Ba2LaZrO6 [No. 12], under 12 GPa pressure by r2SCAN => volume 15 Å³ per atom
BeGaAlTe4 [No. 82] by PBEsol (remark: without LO-TO splitting) => highest optical phonon frequency at Γ 466 1/cm
Cs3Rb3Zn2HgTe3 [Imm2] by r2SCAN+D3(BJ)-ATM (remark: doubtful: it includes the strain energy of another functional's geometry) => ΔE_f -0.7 eV per atom
In4SnO8 [No. 12] by PBEsol => bulk modulus 61 GPa
Ti3MoCuNi [I4/mmm] by EAM (force field) (remark: doubtful: the cell and its end members may not have kept one structure) => mixing energy relative to Ti3MoCu2 and Ti3MoNi2 in the P4/mmm structure 0.801 meV atom⁻¹
β-ZrSi [Cmcm] by HLE17 => computed band gap 0.0 eV [experimental value: ZrSi (phase not stated): band gap 0 eV (metallic, no gap)]
ordered GaAs0.5P0.5 [No. 115], 2/2 superlattice by PBEsol+D3(BJ) => volume 21 Å³ per atom
InAl5P6 [No. 21], lattice parameters set to InAl5As6 values by optPBE-vdW => computed direct band gap 1.608 eV
Pb5Se4Te [C2/m], +1.5% uniaxial strain along [001] by HSE06 => volume 31 Å³ per atom
chalcopyrite AgInS2 [I-42d], -4.5% biaxial strain in the (001) plane by r2SCAN => a-axis length 5.627 Å, lattice constant c 12.09 Å, mass density 4.977 g/cm3, average nearest-neighbor distance ⟨d_NN⟩ 2.486 Å, shortest S–neighbor distance in the first coordination shell 2.473 Å, distance from S to its farthest first-shell neighbor 2.524 Å [experimental value: unstrained AgInS2 (chalcopyrite, I-42d): density 4.97 g/cm³; unstrained AgInS2 (chalcopyrite, L.T., I-42d): a = 5.828, c = 11.19 Å (298 K)]
ordered In0.5Al0.5N [No. 156], under 4 GPa pressure by PBEsol => computed direct band gap 0.995 eV [experimental value: In0.5Al0.5N (alloy, wurtzite, P63mc): optical gap 2.56 eV (film, sputtered on sapphire, degenerate n-type 10^20-10^21 cm-3, Burstein-Moss shifted)]
HfTiBS [No. 160] by HSE06 => ΔE_f -1.2 eV per atom
BeBiO3 [R3] by r2SCAN => reciprocal of the direction-averaged inverse hole effective mass 2.462 m0
ZrNi2P2 [No. 139], (100) in-plane biaxial strain of +0.5% by PBEsol+DMFT => maximum long-time d-shell magnetic moment in the paramagnetic phase 0.011 μ_B, largest equal-time local magnetic moment of any d shell 0.953 μ_B, mass enhancement m*/m 1.078
4H-SnS2, applied [1-100]–[0001] shear of +1.12% by r2SCAN+D3(BJ) => energy relative to the unstrained structure 0.087 meV atom⁻¹, τ_shear 0.106 GPa
Li4Mg2Cd2BiSb3 [No. 42] by PET-MAD-S 1.6 (machine-learned potential) => Hill shear modulus 26.29 GPa, Young's modulus (Voigt–Reuss–Hill average) 64.36 GPa, highest zone-center phonon frequency of the computed cell 318.2 1/cm, mixing energy relative to Li2MgCdBi2 and Li2MgCdSb2 in the P-4m2 structure -0.466 meV atom⁻¹, Poisson's ratio (Voigt–Reuss–Hill average) 0.224, speed of sound (longitudinal, polycrystalline) 3.905 km s⁻¹
Al2BAs2Sb [No. 44] by HSE06 => computed band gap 1.5 eV
ordered Na2Se0.75S0.25 [No. 221] by TPSS => volume 26 Å³ per atom
ordered HgGa0.5Al0.5 [No. 12] by HSE03 => volume 21 Å³ per atom
Au2AgAl [No. 123] by SevenNet-l3i5 (machine-learned potential) (remark: doubtful: it relaxed to a cell whose proportions differ from the given one's by over 8%; without LO-TO splitting) => highest optical phonon frequency at Γ 245 1/cm
Ti4TaCu3 [No. 123] by SG4 => computed band gap 0.0 eV
eta-AuSn4 [No. 68], -0.8% axial strain in the [001] direction by r2SCAN => volume 25 Å³ per atom [experimental value: unstrained AuSn4 (Aea2): volume 24.84 Å³/atom (diffraction)]
Mg4ZnSe5 [R-3m] by AM05 => ΔE_f -1.0 eV per atom
ordered Si0.5Ge0.5O2 [No. 9], (001) in-plane biaxial strain of -0.8% by PBEsol (remark: without LO-TO splitting) => highest optical phonon frequency at Γ 1083 1/cm